Calculated properties

According to DFT (LDA), HfAl2Si (I4/mmm) has an electronic DOS in a window of about ±0.2 eV centered on the Fermi energy of 0.395 states/eV per atom and an average vF of 5.799 10⁵ m/s.
According to r2SCAN+D3(BJ), Hf2VSe4Te2 (P3m1) has an electronic DOS in a window of about ±0.2 eV centered on the Fermi energy of 0.298 states/eV per atom, a degree of spin polarisation around EF of 64.78 % and a maximum spin magnetic moment on a single atom of 1.583 Bohr magnetons.
At the hybrid DFT (HSE06) level, VRuCoSi3 (R3m) shows an electronic DOS in a window of about ±0.2 eV centered on the Fermi energy of 0.382 states/eV per atom.
According to AM05, Si5C3Ge2 (I-4m2) has an electronic DOS in a window of about ±0.2 eV centered on the Fermi energy of 0.158 states/eV per atom.
At the DFT (LDA) level, FeCd2 (Cmcm) (on the lattice of FeZn2) shows an electronic DOS in a window of about ±0.2 eV centered on the Fermi energy of 0.430 states/eV per atom, a degree of spin polarisation around EF of -13.97 % and a maximum spin magnetic moment on a single atom of 2.005 Bohr magnetons.
According to DFT (PBEsol), GaSi2Ge (R3m) has an electronic DOS in a window of about ±0.2 eV centered on the Fermi energy of 0.380 states/eV per atom, an average vF of 10.42 10⁵ m/s, a modulus of rigidity (Hill average) of 21.39 GPa, a VRH Young's modulus of 58.84 GPa, an elastic modulus C11 of 108.9 GPa and an elastic modulus C12 of 54.11 GPa.
At the WC level, Sc2SbBi (P63/mmc) ((0001) plane strained biaxially by +1%) shows an electronic DOS in a window of about ±0.2 eV centered on the Fermi energy of 0.235 states/eV per atom.
According to BEEF-vdW, ordered YTe0.5Se0.5 (R3m) has an electronic DOS in a window of about ±0.2 eV centered on the Fermi energy of 0.217 states/eV per atom.
According to optPBE-vdW, W3Si4 (I4/mmm) has an electronic DOS in a window of about ±0.2 eV centered on the Fermi energy of 0.186 states/eV per atom.
At the WC level, TaPd2Ni (P4/mmm) shows an electronic DOS in a window of about ±0.2 eV centered on the Fermi energy of 1.698 states/eV per atom, an average vF of 1.830 10⁵ m/s, a maximum spin magnetic moment on a single atom of 0.000 Bohr magnetons and a degree of spin polarisation around EF of 16.52 %.
At the DFT (PBEsol) level, Zr2AuZn (I4/mmm) shows an electronic DOS in a window of about ±0.2 eV centered on the Fermi energy of 0.885 states/eV per atom, an average vF of 4.857 10⁵ m/s, a modulus of rigidity (Hill average) of 39.50 GPa, a VRH Young's modulus of 107.2 GPa, an elastic modulus C11 of 152.8 GPa and an elastic modulus C12 of 94.58 GPa.
According to HSE06+D3(BJ), SiSe2F5 (C2/m) ([100], [010] shear strain component = +2.25%) has an electronic DOS in a window of about ±0.2 eV centered on the Fermi energy of 0.083 states/eV per atom, a strain energy per atom of 0.741 meV atom⁻¹ and a shear stress of 0.682 GPa.
According to PBEsol+SOC, L10 FePt has an electronic DOS in a window of about ±0.2 eV centered on the Fermi energy of 0.663 states/eV per atom, a maximum spin magnetic moment on a single atom of 2.812 Bohr magnetons and a largest magnitude of the atomic orbital moment μL of 0.062 Bohr magnetons. In experiments on it, the ordered moment is 2.8 μB (for Fe, by neutron diffraction, on a bulk sample).
According to hybrid DFT (HSE06), IrCuZnSn (I-4m2) has an electronic DOS in a window of about ±0.2 eV centered on the Fermi energy of 0.309 states/eV per atom, an average vF of 5.932 10⁵ m/s, a modulus of rigidity (Hill average) of 64.91 GPa, a VRH Young's modulus of 171.8 GPa, an elastic modulus C11 of 215.7 GPa and an elastic modulus C12 of 127.4 GPa.
According to HSEsol, NbIr2 (I4/mmm) has an electronic DOS in a window of about ±0.2 eV centered on the Fermi energy of 1.048 states/eV per atom and an average vF of 3.249 10⁵ m/s.
According to DFT (LDA), ordered InP0.2Sb0.8 (R3m) ((0001) plane strained biaxially by -3%) has an electronic DOS in a window of about ±0.2 eV centered on the Fermi energy of 0.051 states/eV per atom.